Calculated properties

Task: estimate the DFT (PBEsol) result for CdNaCsO$_2$ (space group C2/c, no. 15).
Answer: ρ 5.302 g/cm³, average nearest-neighbor distance 2.416 Å, lattice parameter a 7.200 Å, lattice parameter b 10.34 Å, unit-cell parameter c 6.159 Å and conventional-cell β 124.8 degrees

Task: estimate the HSEsol result for Ti2PdCu2 (space group P4/nmm).
Answer: density of states N(E) averaged over approximately E$_F$ ± 0.2 eV 0.312 states/eV per atom

Q: What does DFT-LDA give for NiSrSiN (space group P4/nmm, no. 129) (remark: doubtful: it includes the strain energy of another functional's geometry)?
A: The ΔE$_f$ is -1.01 eV per atom.

Q: What does HSE06+D3 give for a free-standing 2D crystal of Bi$_2$ScSbTe$_6$ (space group Pm, no. 6) (thickness 1 layer)?
A: The calculated band-gap energy is 1.33 eV.

Q: What does r2SCAN+SOC give for InAu$_2$Hf$_2$ (space group P4$_2$/mnm, no. 136)?
A: The density of states N(E) averaged over approximately E$_F$ ± 0.4 eV is 0.494 states/eV per atom.

Q: What does DFT (PBEsol) give for Sn$_4$FeMn (space group I422, no. 97)?
A: The ΔE$_f$ is -0.06 eV per atom.

Q: What does DFT-LDA give for Mg substituting for Ni in B2 NiAl (space group Pm-3m) (1 in 16) (remark: doubtful: it includes the strain energy of another functional's geometry)?
A: The substitutional energy is 2.53 eV.

Q: What does BEEF-vdW give for Li$_{\mathrm{Zn}}$ in ZnCu$_6$ (space group R$\bar{3}$, no. 148) (sublattice concentration 1/4) (remark: doubtful: it includes the strain energy of another functional's geometry)?
A: The substitutional energy is -0.03 eV.

Task: estimate the HSE06 hybrid DFT result for the (11-20) surface of BaSrTe2 (space group R-3m) (9.6 Å film).
Answer: valence band maximum below the vacuum level 4.59 eV

Q: What does r2SCAN+rVV10 give for a sheet of V2MnBr6 (space group C2/m) (1 layer) (remark: not the ground state)?
A: The ΔE$_f$ is -1.41 eV per atom.

Q: What does HSE06 hybrid DFT give for SrSiF (space group C2/m)?
A: The lattice parameter a is 6.909 Å, the lattice parameter b is 3.995 Å, the unit-cell parameter c is 9.060 Å, the ρ is 3.700 g/cm³, the average nearest-neighbor distance is 2.475 Å and the mean Si–neighbor distance (3 nearest neighbors) is 2.462 Å.

Q: What does BLYP give for Y$_{\mathrm{Sc}}$ (site 3 of 4) in Ga$_3$Sc$_5$ (space group C2/m, no. 12) (sublattice concentration 1/20) (remark: doubtful: it includes the strain energy of another functional's geometry)?
A: The substitutional energy is 0.01 eV.

Task: estimate the DFT (PBEsol) result for Na$_{\mathrm{Si}}$ in orthorhombic platinum silicide (sublattice concentration 1/16).
Answer: substitutional energy 0.88 eV

Task: estimate the PET-MAD-S 1.6+D3(BJ) (machine-learned potential) result for Mg2HgZnS4 (space group P3m1).
Answer: stiffness matrix element C44 16.87 GPa, Poisson's ratio (Voigt–Reuss–Hill average) 0.357, longitudinal wave velocity of the polycrystalline aggregate 4.654 km/s, transverse wave speed c$_T$ in a polycrystalline solid 2.192 km/s and θ$_D$ from elastic constants 260.6 K

Task: estimate the DFT-LDA result for Va$_{\mathrm{O}}^{0}$ (4-fold site) in AgRuO$_3$ (space group Pmmm, no. 47) (30-site supercell, all Δμ = 0 relative to the elemental phases) (remark: doubtful: it includes the strain energy of another functional's geometry).
Answer: energy of formation 3.20 eV

Task: estimate the DFT-LDA result for a neutral Se-on-Mo antisite (next to 6 S) in Mo3SnS5Se3 (space group P3m1) (36-atom cell).
Answer: total spin moment m$_s$ of the cell 0.000 Bohr magnetons and maximum local spin moment 0.000 Bohr magnetons

Task: estimate the DFT (PBEsol) result for Al2TaNbO8 (space group P2).
Answer: cell volume per atom 10.0 Å³ per atom

Task: estimate the vdW-DF result for Al$_{\mathrm{Si}}$ (site 4 of 5) in Ti$_3$Si$_5$C$_8$ (space group Pm, no. 6) (sublattice concentration 1/10).
Answer: total spin moment m$_s$ of the cell 0.991 Bohr magnetons and maximum local spin moment 0.202 Bohr magnetons

Q: What does DFT (PBEsol) give for GaFe$_6$Ge (space group Amm2, no. 38)?
A: The density of states N(E) averaged over approximately E$_F$ ± 0.4 eV is 0.793 states/eV per atom, the near-E$_F$ spin polarization is -13.32 %, the maximum local spin moment is 2.129 Bohr magnetons and the mixing energy relative to Fe$_3$Ge and Fe$_3$Ga in the P63/mmc structure is -5.561 meV/atom.

Q: What does r2SCAN+rVV10 give for a free-standing 2D crystal of Pt$_3$Hf$_2$S$_7$Se$_3$ (space group Cm, no. 8) (thickness 1 layer) (remark: doubtful: it includes the strain energy of another functional's geometry)?
A: The ΔE$_f$ is -0.87 eV per atom.

Task: estimate the r2SCAN meta-GGA result for Pt3Pd3Ge2Si (space group P3).
Answer: density of states N(E) averaged over approximately E$_F$ ± 0.4 eV 0.194 states/eV per atom

Q: What does HSE06 hybrid DFT give for AuCsTe$_2$Se (space group C2/c, no. 15)?
A: The calculated largest spacing between adjacent energy levels near the Fermi level is 1.383 eV and the calculated energy gap between occupied and unoccupied states is 1.383 eV.

Task: estimate the r2SCAN meta-GGA result for the (100) surface of SrMgAu5 (space group I-4m2) (14.3 Å film).
Answer: surface energy per unit area 0.96 J m⁻²

Q: What does rVV10 give for Ta2W2S3Se5 (space group Pm)?
A: The density of states N(E) averaged over approximately E$_F$ ± 0.4 eV is 0.401 states/eV per atom.

Q: What does DFT (PBEsol) give for Fe$_{\mathrm{Cu}}$ in delafossite CuLaO$_2$ (space group R$\bar{3}$m, no. 166) (sublattice concentration 1/8)?
A: The lattice parameter a is 3.830 Å, the unit-cell parameter c is 16.75 Å, the ⟨d⟩ from the doped site to its 2 NNs is 1.775 Å and the ΔV/V (per-atom volumes) is 0.105 %.

Task: estimate the DFT (PBEsol) result for Va$_{\mathrm{Pt}}^{0}$ in Ni$_4$PtMo (space group F$\bar{4}$3m, no. 216) (24-site supercell, all Δμ = 0 relative to the elemental phases).
Answer: energy of formation 3.13 eV

Q: What does r2SCAN+SOC give for Pb$_{\mathrm{In}}$ (site 2 of 2) in InKCl$_3$ (space group R$\bar{3}$, no. 148) (doped with 25% lead)?
A: The total spin moment m$_s$ of the cell is 0.972 Bohr magnetons, the maximum local spin moment is 0.366 Bohr magnetons and the maximum magnitude of the site-projected orbital moment is 0.006 Bohr magnetons.

Task: estimate the DFT-LDA result for a (11$\bar{2}$0) slab of AlGaPdLa (space group R3m, no. 160) (6.4 Å thick film).
Answer: E$_{vac}$ − E$_F$ 4.05 eV

Q: What does DFT (PBEsol) give for a (110) slab of Al$_2$Ag$_5$ (space group I4/mmm, no. 139) (4.3 Å thick film) (remark: doubtful)?
A: The density of states N(E) averaged over approximately E$_F$ ± 0.2 eV is 0.421 states/eV per atom.

Q: What does r2SCAN meta-GGA give for Va$_{\mathrm{Ge}}^{0}$ (site 1 of 3) in Pt$_3$NbCa$_2$Ge$_4$ (space group P$\bar{4}$m2, no. 115) (30-atom host supercell)?
A: The average outward displacement of the defect's nearest neighbors is 0.002 Å and the largest host-atom relaxation distance is 0.153 Å.

Q: What does r2SCAN meta-GGA give for Bi$_2$SrO$_6$ (space group P$\bar{3}$1m, no. 162)?
A: The lattice parameter a is 5.586 Å, the unit-cell parameter c is 5.368 Å, the ρ is 6.888 g/cm³, the average nearest-neighbor distance is 2.168 Å and the minimum distance between any two atoms is 2.118 Å.
Experiment gives Bi2SrO6 (P-31m) a = 5.541, c = 5.34 Å (diffraction).

Q: What does rVV10 give for Va$_{\mathrm{Te}}^{0}$ (4-fold site) in CoNbTe$_2$ (space group P3m1, no. 156) (36-site supercell, all Δμ = 0 relative to the elemental phases)?
A: The energy of formation is 2.37 eV.